Computed values

At the DFT-HSE06 level, Zr6GeBi2(10-10) surface (P-62m) (19.8 Å slab) shows a work function φ of 3.75 eV. At the DFT-HSE06 level, Sr2Sc2O5 (C2/m) shows a calculated lowest direct bandgap of 5.256 eV. At the optB88-vdW level, Hf2CoSn(100) surface (P21/m) (10.9 Å slab) shows a work function φ of 4.13 eV. At the DFT-PBEsol level, WPt2Ge3 (Pmc21) shows a cell volume per atom of 15.7 Å³/atom. At the DFT-PBEsol level, Mo_U in KUO3 (Pm-3m) (1 of 7 replaced) shows a substitutional energy of 4.62 eV. According to DFT-PBEsol, Bi substituting for Ta (next to 2 Mo, 2 Ta and 4 W) in Ta3W3Mo2 (Amm2) (1 in 12) has a density of states within about 0.4 eV of the Fermi energy of 0.579 states/eV per atom. According to DFT-r2SCAN, Ta_Hf (6-fold site) in Hf3Ge2 (P4/mbm) (16.7% Ta-doped) has a density of states within about 0.4 eV of the Fermi energy of 0.530 states/eV per atom. At the DFT-PBEsol level, a neutral O interstitial in CrAu5 (Cmmm) (24-atom cell) shows a largest displacement of a host atom of 0.554 angstrom. At the PET-OMat-S+D3(BJ) (machine-learned potential) level, WMoSSe3 (P21/m) shows a GH of 34.51 GPa, an isotropic Young's modulus in the Voigt–Reuss–Hill (VRH) scheme of 85.47 GPa and a νH of 0.238. At the DFT-PBEsol level, tetragonal yttrium niobate (I41/a) shows an enthalpy of formation of -3.27 eV per atom. In experiments on KAuCl4 (P21/c), the volume is 27.61 Å³/atom (diffraction). At the DFT-r2SCAN level, potassium tetrachloroaurate (P21/c) shows a cell volume per atom of 28.5 Å³/atom. According to r²SCAN+rVV10, ordered Mg0.5Cd0.5S(010) surface (Pmc21) (14.1 Å slab) has an E_surf of 0.57 J m-2. At the DFT-PBEsol level, ordered Mg1.5Cd0.5Ge (Pn-3m) shows a cell volume per atom of 21.7 Å³/atom. At the DFT-PBEsol level, the (10-10) surface of LaPdPb (P-62m) (13.4 Å film) shows a density of states within about 0.2 eV of the Fermi energy of 0.557 states/eV per atom. At the mBEEF level, Ru2IrRhCo (C2/c) shows a density of states within about 0.4 eV of the Fermi energy of 0.955 states/eV per atom, a spin polarization ratio near the Fermi energy of -4.13 % and a maximum spin magnetic moment on a single atom of 1.626 μB. According to DFT-PBEsol, Ni_Mo (q = 0) (next to 6 Mo, 4 Ni and 2 W) in ordered W1.5Mo1.5Ni (P4mm) (relative to the pure elements, supercell of 32 atoms) has a defect formation enthalpy ΔHf of -0.21 eV. According to DFT-HSE06, the (110) surface of CaZrIr2 (P4/mmm) (11.4 Å film) (remark: doubtful: it includes the strain energy of another functional's geometry) has an E_surf of 1.77 J m-2. At the HSE06+D3(BJ) level, CaSb2O4 (C2/m) shows a calculated band-gap energy of 3.67 eV. At the DFT-r2SCAN level, Zr_Ti (q = 0) (site 1 of 4) in ZrTi4NbN6 (P3m1) (relative to the pure elements, supercell of 48 atoms) (remark: doubtful: the cells may differ in a second way, such as a distortion that only some of them made, so their differences needn't come from the stated change) shows a defect formation enthalpy ΔHf of 0.17 eV. According to DFT-PBEsol, Ag2ZnSiO4(100) surface (I-4) (9.9 Å slab) has an IP of 6.31 eV. At the EV93 level, As_Al (q = 0) (site 2 of 2) in ordered Ga0.4Al0.6As (C2) (40-atom simulation cell) shows a calculated HOMO-LUMO gap of 0.828 eV. At the DFT-HSE06 level, the (100) surface of GaAl4P2As3 (Imm2) (5.9 Å film) shows a mean nearest-neighbour (NN) spacing of 2.384 angstrom, a vertical distance between the film's topmost and bottommost nuclei of 4.447 angstrom and a minimum distance between any two atoms of 2.333 angstrom. At the HSEsol level, V_O (q = 0) (site 3 of 4) in Mn3TeO8 (P2) (24-atom simulation cell) shows a net spin magnetisation per cell of 22 μB and a maximum spin magnetic moment on a single atom of 3.563 μB. According to DFT-HSE06, a neutral In-on-Sc antisite (site 2 of 3) in YSc6InN8 (P4/mmm) (32-atom cell, from the pure elements) (remark: doubtful: it includes the strain energy of another functional's geometry) has a defect formation enthalpy ΔHf of 4.83 eV.